First-principles data

Q: What does PBEsol give for wurtzite ZnS [P6_3mc]?
A: The volume is 19 Å3/atom.
When ZnS (P63mc) is measured, the volume is 19.81 Å³/atom (diffraction).

Task: estimate the PBE result for Rb2GeS3 [C2/m] (+0.5% biaxial strain in the (100) plane).
Answer: volume 33 Å3/atom
Experiment gives unstrained Rb2GeS3 (C2/m) a volume of 30.40 Å³/atom (296 K, diffraction).

Task: estimate the PBE result for Ga2Al2PSb3 [Pm].
Answer: volume 28 Å3/atom

Task: estimate the PBEsol result for Na2NiCl4 [I4_1/amd] (ferromagnetic (001) planes stacked antiferromagnetically).
Answer: volume 23 Å3/atom

Q: What does MACE-MPA-0 (machine-learned potential) give for C1b MnAuSb (remark: not the ground state)?
A: The volume is 23 Å3/atom.
When MnAuSb (F-43m) is measured, the volume is 21.58 Å³/atom (diffraction).

Task: estimate the rev-vdW-DF2 result for Ga3B3N5As [P3m1] ((0001) biaxial strain, ε = +0.75%).
Answer: volume 10 Å3/atom

Task: estimate the r2SCAN result for VPt2Si3 [Pmc21] (+3% biaxial strain in the (001) plane).
Answer: volume 15 Å3/atom

Q: What does SevenNet-l3i5 (machine-learned potential) give for ordered Ge0.25Si0.75 [P3m1] (under 0.5 GPa pressure)?
A: The volume is 21 Å3/atom.

Q: What does PW91 give for alpha-Ta2C ((0001) biaxial strain, ε = -1%)?
A: The volume is 14 Å3/atom.
In experiments on unstrained Ta2C (P-3m1), the volume is 13.77 Å³/atom (293 K, diffraction).

Q: What does PBEsol give for fluorite TiO2 [Fm-3m]?
A: The volume is 9 Å3/atom.
In the lab, TiO2 (P42/mnm) shows a volume of 10.40 Å³/atom (diffraction).

Task: estimate the PBEsol result for Ta2O5 [I4/mmm] (under 5 GPa pressure).
Answer: volume 18 Å3/atom
Experimentally, Ta2O5 (Pmmm) at ambient pressure has a volume of 12.73 Å³/atom (diffraction).

Task: estimate the Stillinger-Weber (force field) result for HgZnSSe [Pmm2].
Answer: volume 24 Å3/atom

Q: What does r2SCAN give for VMo2NbO8 [Pmmm] (under 12 GPa pressure) (remark: doubtful)?
A: The volume is 10 Å3/atom.

Q: What does PBEsol give for Cs2TlMnF6 [Fm-3m]?
A: The volume is 19 Å3/atom.

Task: estimate the LDA result for antifluorite K2O (-1.6% strain applied along the [111] axis).
Answer: volume 20 Å3/atom
Measurements on unstrained K2O (Fm-3m) find a volume of 22.22 Å³/atom (diffraction).

Task: estimate the PBE result for CoPd3GeSi3 [Pm] (+2% biaxial strain in the (001) plane).
Answer: volume 15 Å3/atom